r2SCAN gives a silver interstitial in TlBa2F7 [No. 148] (remark: may include the filling of a band) a binding energy of one added Ag atom of 0.07 eV.
r2SCAN+rVV10 predicts that Rh3PtIn4 [No. 229] has a net magnetic moment of 0.00 μB per atom.
HSE06 gives Ba4SrAu2O8 [No. 139] a calculated least direct gap of 2.79 eV and a calculated band gap with spin-orbit coupling of 2.83 eV.
In the lab, Sr3Al2O6 (Pa-3) shows a band gap of 6.3 eV. DD-r2SCANH with spin-orbit coupling gives tristrontium aluminate [No. 139] a calculated band gap of 5.09 eV.
r2SCAN gives a (20-21) slab of La5NiBi3 [No. 189] a surface energy of 0.83 J/m².
In experiments on TiSi2 (Fddd), the formation enthalpy is -160 kJ/mol (mass spectrometry). r2SCAN predicts that C49 titanium disilicide [No. 63] has a formation energy of -0.55 eV per atom.
r2SCAN gives a (110) slab of Co5Pt4Ge [No. 83] a surface energy of 1.91 J/m².
r2SCAN+rVV10 predicts that a (320) slab of CdBeTe2 [No. 33] has a surface energy of 0.41 J/m².
r2SCAN gives LiV6O7 [No. 148] a volume of 9.5 Å³ per atom.
r2SCAN+rVV10 predicts that In5RhTe3O18 [No. 5] has a volume of 12.0 Å³ per atom.
optB86b-vdW predicts that W2MoTe6 [Cmcm] has a formation energy of -0.12 eV per atom.
BEEF-vdW, on RPBE's structures predicts that a (100) slab of Pt3AlGeSi [No. 14] (slab: large) has an adsorption energy of H by BEEF-vdW of -0.06 eV, an adsorption energy of CO by BEEF-vdW of -0.65 eV and an adsorption energy of H less that of CO by BEEF-vdW of 0.60 eV.
DD-RSH-CAM with spin-orbit coupling gives Ca2WTeO8 [No. 30] a calculated excess of the least direct gap over the band gap by DD-RSH-CAM of 0.00 eV.
Measurements on MgSeO3 (phase not stated) find a formation enthalpy of -900.34 kJ/mol (298.15 K, solution calorimetry). r2SCAN gives magnesium selenite [No. 62] a formation energy of -1.75 eV per atom.
r2SCAN predicts that Ta3InC2S2 [No. 194] has a net magnetic moment of 0.00 μB per atom.
HSE06 gives Ca7SnGe12O32 [No. 8] a calculated band gap of 3.61 eV.
HSEsol predicts that Cd2ScTaO6 [No. 163] has a formation energy of -2.45 eV per atom.
RPBE gives a (112) slab of Co5Pt2 [No. 12] (remark: on (112), next to Co) a barrier to splitting adsorbed O2 in RPBE of 0.51 eV and a transition-state energy for splitting O2 in RPBE of -0.66 eV.
r2SCAN predicts that ThSn2O4 [No. 139] has a formation energy of -2.53 eV per atom.
r2SCAN+rVV10 gives MgBe3Po2Te2 [No. 115] a volume of 26.2 Å³ per atom.
HSE06 predicts that rubidium perchlorate [No. 164] has a calculated least direct gap of 7.72 eV.
Experimentally, Li3SrMnN3 (R-3) has a volume of 11.82 Å³/atom (diffraction). r2SCAN predicts that Li3SrMnN3 [No. 148] has a volume of 11.6 Å³ per atom.
r2SCAN+rVV10 gives the (001) surface of InHf2S4 [P2/m] a surface energy of 0.18 J/m².
HSE06 predicts that half-Heusler NbIrGe has a calculated least direct gap of 1.96 eV and a calculated band gap with spin-orbit coupling of 1.27 eV.
r2SCAN+rVV10 predicts that BaMn2Bi2 [No. 139] has a volume of 29.3 Å³ per atom.
r2SCAN gives Ni5CuGe3 [P63/mcm] a bulk modulus of 187 GPa.
PBEsol predicts that Mn6ZnB6 [No. 65] (remark: the magnetic order is undecided) has a largest atomic moment of 1.57 μB, a magnetisation of 0.00 T, a size of the spin polarisation at Fermi level of 0.00 % and a lead of parallel spins over the best other order of -1 meV per magnetic atom.
r2SCAN gives a neutral iridium vacancy in CoIr14Ga15Al [No. 160] a change of the net moment by a vacancy of 0.09 μB.
r2SCANh predicts that a neutral selenium vacancy in Li7BiSe2 [No. 72] (selenium chemical potential at its upper limit) has a formation energy of 4.89 eV.
r2SCAN predicts that AlSiP [No. 160] has a volume of 20.5 Å³ per atom.
r2SCAN gives K2Au3Si4O8 [No. 47] a volume of 19.3 Å³ per atom.
r2SCAN gives a (001) slab of WPt2 [No. 63] a work function of 5.40 eV.